{"formula": "BiNiLa", "sg": "F-43m", "xc": "DFT-r2SCAN", "volume [Å³ per atom]": 25.1}
{"formula": "SnRhLa", "sg": "P-62m", "xc": "DFT-r2SCAN", "volume [Å³ per atom]": 23.0}
{"formula": "ScBi3S6", "sg": "R-3", "xc": "r2SCAN+rVV10", "volume [Å³ per atom]": 26.0}
{"formula": "CsFeO2", "sg": "Fd-3m", "xc": "r2SCAN+U", "volume [Å³ per atom]": 19.4}
{"formula": "InPdZrLi", "sg": "F-43m", "xc": "DFT-HSE06", "volume [Å³ per atom]": 17.1}
{"formula": "AgLi2PS4", "sg": "Pmn21", "xc": "HSE06+D3", "volume [Å³ per atom]": 18.9}
{"formula": "perovskite-type Rh3YB", "xc": "r2SCAN+rVV10", "volume [Å³ per atom]": 14.4, "observed": "volume 14.44 Å³/atom (diffraction)"}
{"formula": "Cu3AgLi2O6", "sg": "C2/m", "xc": "r2SCAN+U", "volume [Å³ per atom]": 10.1}
{"formula": "Be4CuO5", "sg": "C2", "xc": "r2SCAN+U", "volume [Å³ per atom]": 7.7}
{"formula": "Re2SiP2", "sg": "P-4c2", "xc": "DFT-r2SCAN", "volume [Å³ per atom]": 14.1}
{"formula": "TaCaBaN3", "sg": "Cc", "xc": "r2SCANh", "volume [Å³ per atom]": 18.8}
{"formula": "CdBiO3", "sg": "R3", "xc": "DFT-r2SCAN", "volume [Å³ per atom]": 14.5}
{"formula": "W3Ti", "sg": "Fm-3m", "xc": "DFT-r2SCAN", "volume [Å³ per atom]": 15.8}
{"formula": "delafossite copper gallium oxide", "xc": "r2SCAN+U", "volume [Å³ per atom]": 10.9, "observed": "volume 11.32 Å³/atom (diffraction)"}
{"formula": "Re4Ta7B4", "sg": "Immm", "xc": "DFT-r2SCAN", "volume [Å³ per atom]": 13.4}
{"formula": "CuPtSr2Sb2", "sg": "P-6m2", "xc": "r2SCAN+rVV10", "volume [Å³ per atom]": 26.4}
{"formula": "AcLaO2Te", "sg": "Cmcm", "xc": "r2SCAN+rVV10", "volume [Å³ per atom]": 23.3}
{"formula": "Zr3CuSi3As3", "sg": "P4/nmm", "xc": "DFT-r2SCAN", "volume [Å³ per atom]": 17.4}
{"formula": "ZrPb6O8", "sg": "P21/c", "xc": "SCAN", "volume [Å³ per atom]": 19.5}
{"formula": "ZrAl4ZnN6", "sg": "Cm", "xc": "DFT-r2SCAN", "volume [Å³ per atom]": 11.4}
{"formula": "Te3Se3", "sg": "R3", "xc": "DFT-r2SCAN", "volume [Å³ per atom]": 32.7}
{"formula": "ThAsTe2", "sg": "Cmcm", "xc": "r2SCAN+rVV10", "volume [Å³ per atom]": 28.7}
{"formula": "MnTiO4", "sg": "Cmmm", "xc": "r2SCAN+U", "volume [Å³ per atom]": 9.9}
{"formula": "Bi2Al2NaKSb6", "sg": "Pmn21", "xc": "r2SCAN+rVV10", "volume [Å³ per atom]": 32.1}